DFT results

Rh2Sn in Pnma by r²SCAN -> spin polarisation of the current, negative for the minority spin 15 %, lowest plasma frequency of any direction 2.55 eV, highest plasma frequency of any direction 3.33 eV, resistivity times mean free path 21.3 10⁻¹⁶ Ω m², resistivity times mean free path, along the best axis 18.2 10⁻¹⁶ Ω m², resistivity times mean free path, along the worst axis 25.4 10⁻¹⁶ Ω m²
Na2S in P6_3mc by r²SCAN, of the electrons alone, at long wavelengths -> birefringence 0.021, refractive index 1.877
ThPtSb in F-43m by r²SCAN -> volume 26.4 Å³/atom
Mg3CuAl3Si2 in P-62m by r²SCAN -> formation energy -0.14 eV/atom
RbSc(SO4)2 in C2/m by HSE -> computed band gap 6.55 eV
SnSiO3 in R-3 by HSE -> net magnetic moment 0.00 μB/atom
LuIn6P7S28 in I-4 by r²SCAN+rVV10 -> density 3.23 g/cm³, energy above competing phases 32 meV/atom, cohesive energy 3.69 eV/atom
SrAg2GeSe4 in I222 by r²SCAN+rVV10 -> hole mass in the heaviest direction 0.73 mₑ, holes' distance to the next band at their edge 1.88 eV, electrons' least distance to the next band, among the states near their edge 1.50 eV, holes' least distance to the next band, among the states near their edge 1.77 eV, greatest mass of either carrier in any direction 0.73 mₑ
HfCuSi2 in P4/nmm by r²SCAN+rVV10, from the optical spectrum -> plasma energy of the free electrons 4.57 eV
PtCuBe4 in F-43m by r²SCAN -> volume 9.4 Å³/atom
VSbO5 in P2_1/m by HSE -> computed band gap 3.73 eV
CaMgZr2N4 in P2/m by DD-r²SCANH with spin-orbit coupling -> excess of the least direct gap over the band gap by DD-r2SCANH 0.04 eV
orthorhombic LaScO3 by r²SCAN -> computed band gap 4.50 eV; vs expt.: band gap 6.0 eV (onset of optical conductivity)
VMoO5(OH) in P1 by HSE -> computed least direct gap 3.56 eV
RbSbCl6 in C2/c by r²SCAN+rVV10 -> highest vibration at Γ, without the longitudinal shift 354 cm⁻¹, strongest Raman line between 120 and 400 cm⁻¹ 323 cm⁻¹, scattering efficiency of the strongest Raman line between 120 and 400 cm⁻¹ 1215.7 10⁻⁹ per cm and steradian, scattering efficiency of all the Raman lines between 120 and 400 cm⁻¹, longitudinal ones aside 1775.4 10⁻⁹ per cm and steradian, share of the strongest Raman line between 120 and 400 cm⁻¹ in the spectrum's area 65 %
CsCl-type TiFe by r²SCAN -> phonon-limited resistivity at 300 K 6.6 μΩ cm; vs expt.: resistivity 16.7 μΩ cm (CsCl type, 298 K, residual resistivity ratio 8)
LaIn2Sn in P4/mmm by r²SCAN, harmonic -> lowest optical phonon at Γ (negative if imaginary) by r2SCAN 37 cm⁻¹, highest phonon at Γ without the LO shift by r2SCAN 147 cm⁻¹, lowest phonon among the waves that double the cell (negative if imaginary) by r2SCAN 33 cm⁻¹, most imaginary phonon (negative, or 0 if there is none) by r2SCAN 0 cm⁻¹, top of the phonon spectrum by r2SCAN 153 cm⁻¹, mean phonon frequency by r2SCAN 89 cm⁻¹
InGaS in P-3m1 by r²SCAN+rVV10 -> computed band gap 0.00 eV
MgPd2Hg in P4/mmm by phonons alone in PBEsol, at 300 K -> mean free path of electrons at 300 K 26.6 nm
Zr3Sn in Pm-3m by GGA-PBEsol -> formation energy -0.42 eV/atom
ScSn3 in Cmcm by r²SCAN -> computed band gap 0.00 eV
LaZnPO in P4/nmm by r²SCAN -> net magnetic moment 0.00 μB/atom
Cs2CdTiSe4 in Fddd by r²SCAN -> computed Kane energy of the transition across the least direct gap 0.01 eV
CoNiBe3 in P4/mmm by r²SCAN -> net magnetic moment 0.00 μB/atom
LaTeCl in P4/nmm by r²SCAN -> electronic permittivity 7.47
AlPaWO7 in R3m by r²SCAN -> volume 22.5 Å³/atom
pyrite-type MgSe2 by r²SCAN+rVV10 (remark: without LO-TO splitting) -> highest zone-center phonon frequency 274 cm-1
InCrHf2Se6 in R-3 by HSE -> computed band gap 1.24 eV
hexagonal Pr2O3 by r²SCAN -> formation energy -3.55 eV/atom; vs expt.: formation enthalpy -1833 kJ/mol (trigonal)
CsRb(BF4)2 in R-3m by r²SCAN (remark: without LO-TO splitting) -> highest zone-center phonon frequency 1109 cm-1
LiBr3·2H2O in P2/m by derived from perturbation theory for the dielectric response (r²SCAN) -> birefringence within the layers 0.493
inverse perovskite Nd3InN by PBEsol, quasi-harmonic to first order -> mean linear thermal expansion at 300 K by PBEsol 8.0 10⁻⁶/K, mean linear thermal expansion from 300 to 1000 K by PBEsol 8.5 10⁻⁶/K, mean Grüneisen parameter at 300 K by PBEsol 1.22, thermal pressure coefficient at 300 K by PBEsol 1.95 MPa/K